crystal	space group	case	functional	remark	result	measured
Al6Te2SSe3	-	As_Se center (site 2 of 2) in a sheet, 1 in every 9 substituted	GGA-PBEsol	-	total magnetization of the cell 1 μB; largest single-site spin moment (m_max) 0.170 μB	-
C	-	O_C center in a sheet, 1 in every 32 substituted	GGA-PBE	-	CBM depth below vacuum 3.41 eV	-
(11-20)-oriented beta-KBiS2 surface	-	12.3-Å-thick slab	r2SCAN+rVV10	-	ionization potential 4.62 eV	-
theta-TaN	P-6m2	-	PW91	-	electronic density of states near the Fermi level (within about 0.2 eV) 0.034 states/eV per atom	-
(001)-oriented Ru2GeSi surface	P21	9.5-Å-thick slab	GGA-PBE	-	work function Φ 4.53 eV	-
K3ClI2	P-3m1	Te substituting for I, 1 in 8	PET-OMat-S (machine-learned potential)	-	ΔE_sub 2.26 eV	-
(11-20)-oriented TiWN surface	P3m1	6.0-Å-thick slab	GGA-PBE	-	mean nearest-neighbor separation 2.016 Å; height difference between the highest and lowest nuclei in the film 4.406 Å; shortest nearest-neighbor distance 1.981 Å	-
double perovskite Cs2AgInBr6	Fm-3m	neutral In vacancy, 40-atom cell	r²SCAN	doubtful: the moment doesn't fit the electron count, so bands are partly filled on this k-mesh	total magnetization of the cell 1.75 μB; largest single-site spin moment (m_max) 0.168 μB	-
D03 Cu3Al	-	Ni_Cu center (next to 4 Al and 4 Cu), 1 in every 24 substituted	GGA-PBE	doubtful: the k-mesh, or the interpolation on it, may be too coarse	electronic density of states near the Fermi level (within about 0.4 eV) 0.274 states/eV per atom	-
α-SnO	P4/nmm	sheet, 2 layers	r2SCAN+D3(BJ)	-	calculated smallest valence-to-conduction band gap at the same k-point 2.501 eV	bulk SnO (P4/nmm): smallest direct gap = 2.27 eV
(110)-oriented Ni2Au3Al3 surface	P4mm	9.2-Å-thick slab	GGA-PBEsol	-	surface energy γ 1.05 J m⁻²	-
Ge2N2O	-	(110) film, about 9 Å thick, with Sb for the outermost N	HSEsol	-	calculated bandgap 0.88 eV	-
NaNbO3	R3c	-	HSE	-	calculated largest E_g near the Fermi energy 4.083 eV; calculated electronic gap between occupied and empty levels 4.083 eV	NaNbO3 (Pbcm): band gap = 3.4 eV (photoconductivity)
MoSe2	P21/m	sheet, 3 layers	r2SCAN+D3(BJ)	-	mean nearest-neighbor separation 2.535 Å; thickness between the outermost atoms 16.64 Å; average layer spacing d_avg 6.462 Å	-
HfGeZrTiO8	Pm	-	HSE	-	calculated largest E_g near the Fermi energy 3.544 eV; calculated electronic gap between occupied and empty levels 3.544 eV	-
(010)-oriented BeZn2S2Te surface	Imm2	7.8-Å-thick slab	GGA-PBE	-	calculated smallest valence-to-conduction band gap at the same k-point 1.540 eV	-
delta′-Ti2N	I41/amd	-	vdW-DF-cx	-	calculated bandgap 0.00 eV	-
(110)-oriented HfCoSi surface	F-43m	10.1-Å-thick slab	GGA-PBEsol	-	electronic density of states near the Fermi level (within about 0.2 eV) 0.894 states/eV per atom; largest single-site spin moment (m_max) 0.000 μB	-
(11-20)-oriented NiAs-type PtSn surface	P63/mmc	4.1-Å-thick slab	GGA-PBEsol	-	surface energy γ 1.06 J m⁻²	-
Sn3ZnO4	Pmm2	-	r²SCAN	-	calculated smallest valence-to-conduction band gap at the same k-point 1.924 eV	-
Cs2SiF6	Fm-3m	-	PET-MAD-S 1.6 (machine-learned potential)	-	mean atomic volume 19.5 A^3/atom	volume = 19.52 Å³/atom (diffraction)
InGa2Al3As2P4	P1	-	HSE	-	calculated largest E_g near the Fermi energy 2.040 eV; calculated electronic gap between occupied and empty levels 2.040 eV	-
stephanite (Ag5SbS4)	-	-	GGA-PBEsol	-	calculated bandgap 0.61 eV	band gap = 1.6 eV (stephanite)
(11-20)-oriented MnHgSeTe surface	P3m1	8.8-Å-thick slab	rev-vdW-DF2	not the ground state	magnetization M 1.25 μ_B/atom	-
(100)-oriented FeCl2 surface	P42/mnm	8.9-Å-thick slab	GGA-PBE	not the ground state	mean nearest-neighbor separation 2.416 Å; height difference between the highest and lowest nuclei in the film 8.337 Å; shortest nearest-neighbor distance 2.377 Å	-
Al2SeS	-	sheet	HSE	doubtful	CBM depth below vacuum 3.23 eV	-
Ta2WMoS8	Pmm2	neutral Va_Ta center (site 2 of 2), 24-atom simulation cell	PBE+D3(BJ)	-	electronic density of states near the Fermi level (within about 0.4 eV) 0.532 states/eV per atom	-
InSbSe3	R3m	-	PET-MAD-S 1.6+D3(BJ) (machine-learned potential)	-	Hill shear modulus 14.14 GPa; VRH-averaged elastic modulus E 37.89 GPa; C11 77.12 GPa; C12 43.51 GPa; C13 20.94 GPa; C33 49.03 GPa	-
(0001)-oriented Mn3Sn surface	P63/mmc	8.5-Å-thick slab	GGA-PBE	-	magnetization M 1.63 μ_B/atom	-
(11-20)-oriented In2GaP3 surface	P3m1	8.1-Å-thick slab	PBE+D3	-	ionization potential 5.22 eV	-
inverse Heusler Mn2RuSi	-	neutral Va_Mn center (next to 4 Mn and 4 Si), 32-atom simulation cell	SCAN	doubtful	electronic density of states near the Fermi level (within about 0.4 eV) 0.409 states/eV per atom; spin polarisation near the Fermi level 89.99 %; total magnetization of the cell 15 μB; largest single-site spin moment (m_max) 3.317 μB	-
In3GaSe3S	P3m1	neutral H_i center, 32-atom cell, chemical potentials of the pure elements	LDA	doubtful: it includes the strain energy of another functional's geometry	formation energy 0.91 eV	-